NiZr3O (Cmcm, No. 63), -1% biaxial strain in the (001) plane | DFT-r2SCAN | lowest optical phonon at the zone centre (negative if imaginary): 90.16 cm⁻¹
WNb (P4/nmm, No. 129) | DFT-PBEsol | density of states within about 0.2 eV of the Fermi level: 0.568 states/eV per atom | mean Fermi velocity: 7.573 10⁵ m/s | shear modulus (Hill average): 98.25 GPa | Young's modulus (Hill average): 260.4 GPa | elastic constant C11: 419.4 GPa | elastic constant C12: 169.4 GPa
Y3HfAl8 (P3m1), on the lattice of Sc3HfAl8 | DFT-r2SCAN | resistivity from phonons at 300 K (in the basal plane): 24.98 μΩ cm | resistivity from phonons at 300 K (along c): 37.13 μΩ cm | electron-phonon coupling constant λ: 0.271 | electrons' mean free path at 300 K: 8.233 nm
TiCoAgCu (P4mm), at 4 GPa | PET-OMat-S (machine-learned potential) | volume: 14 Å³/atom
KBC (P63/mmc) | r²SCAN+D3(BJ) | energy of formation: 0.1 eV/atom
Cd3Ga2 (P-3m1) | WC | density of states within about 0.2 eV of the Fermi level: 0.328 states/eV per atom
Nb3Ta4 (P6/mmm, No. 191) | HSE12 | volume: 18 Å³/atom
Rh2Pd (I4/mmm, No. 139) | DFT-HSE06 | volume: 14 Å³/atom
Zn2Sb (P6_3/mmc, No. 194) | DFT-PBEsol | density of states within about 0.2 eV of the Fermi level: 0.348 states/eV per atom | Drude plasma energy (mean over directions): 7.968 eV | Drude plasma energy (in the basal plane): 7.117 eV | Drude plasma energy (along c): 9.442 eV | resistivity times mean free path, ρλ (mean over directions): 9.301 10⁻¹⁶ Ω m² | resistivity times mean free path, ρλ (in the basal plane): 11.57 10⁻¹⁶ Ω m²
Ga2Sc3N5 (C2/m) | DFT-HSE06 | lowest optical phonon at the zone centre (negative if imaginary): 57.41 cm⁻¹
Sn2Cu2Zr (I4/mmm, No. 139) | DFT-r2SCAN | density: 8.007 g/cm³ | mean distance to the nearest neighbour: 2.676 Å | lattice constant a: 3.963 Å | lattice constant c: 12.04 Å | mean distance from the Sn site to its 5 nearest neighbours: 2.604 Å
HgNa3F6 (R3, No. 146), at 16 GPa | DFT-PBEsol | lowest optical phonon at the zone centre (negative if imaginary): 50.86 cm⁻¹
chalcopyrite-type CuPN2 | PET-OMAD-S (machine-learned potential) (remark: without LO-TO splitting) | top optical phonon: 959 cm-1
BSiAsN4 (R3, No. 146) | DFT-PBEsol (remark: without LO-TO splitting) | top optical phonon: 1264 cm-1
Al3In3PSb5 (P3m1, No. 156), on the lattice of In3Al3PAs5 | DFT-r2SCAN | theoretical band gap: 0.2 eV
NiCu3Mo2 (P-6m2, No. 187) | PET-OMat-S (machine-learned potential) | lowest optical phonon at the zone centre (negative if imaginary): 59.91 cm⁻¹
Re3Si4 (I4/mmm, No. 139), at 8 GPa | HISS+SOC | volume: 12 Å³/atom
RuV3 (Immm, No. 71) | r²SCAN+SOC | density of states within about 0.2 eV of the Fermi level: 0.614 states/eV per atom | mean Fermi velocity: 4.406 10⁵ m/s
AlRhZnTa (F-43m, No. 216) | PET-OMAD-S (machine-learned potential) (remark: without LO-TO splitting) | top optical phonon: 264 cm-1
Ta2KCsO6 (Fm-3m, No. 225) | revTPSS (remark: doubtful) | hole mass (harmonic mean over directions): 1.398 m_e
TiWSiGe (Pmm2, No. 25) | DFT-r2SCAN | density of states within about 0.2 eV of the Fermi level: 0.365 states/eV per atom
PbSi4C4Sn (P3m1, No. 156), on the lattice of GeSi4C4Sn | DFT-HSE06 (remark: without LO-TO splitting) | top optical phonon: 936 cm-1
AlCuRu4Mo2 (R-3m, No. 166) | vdW-DF-cx | volume: 14 Å³/atom
Al5IrTi (P4/mmm, No. 123) | PET-OMat-S (machine-learned potential) | volume: 16 Å³/atom
AlGa2B2P5 (R3m, No. 160) | DFT-PBEsol | volume: 17 Å³/atom
ZnNa2SiS2Se2 (Fmm2, No. 42), +2.4% biaxial strain in the (010) plane, other dimensions held | DFT-r2SCAN | mean distance to the nearest neighbour: 2.385 Å | shortest distance from Si to its first shell of neighbours: 2.160 Å | longest distance from Si to its first shell of neighbours: 2.292 Å
ZrNiF6 (Fm-3m, No. 225) | DFT-r2SCAN | net moment: 0.2 μB/atom
RhAuZr (I4mm, No. 107) | SevenNet-0 (machine-learned potential) | volume: 18 Å³/atom
Ge3SnTe4 (R-3m, No. 166) | DFT-r2SCAN (remark: doubtful: the gap is so narrow that the bands may be crossed or inverted) | theoretical smallest direct gap: 0.098 eV
Zn3CdMgSSe4 (Cm, No. 8) | DFT-PBEsol | longitudinal speed of sound in a polycrystal: 4.331 km/s | transverse speed of sound in a polycrystal: 2.166 km/s | elastic Debye temperature: 252.6 K
rock-salt scandium mononitride (Fm-3m, No. 225), +4.5% uniaxial strain along [111] | DFT-PBEsol | volume: 12 Å³/atom; vs experiment: unstrained ScN (Fm-3m): volume 11.39 Å³/atom (diffraction)
GaZn2Sc (P4/mmm, No. 123) | DFT-PBEsol (remark: without LO-TO splitting) | top optical phonon: 261 cm-1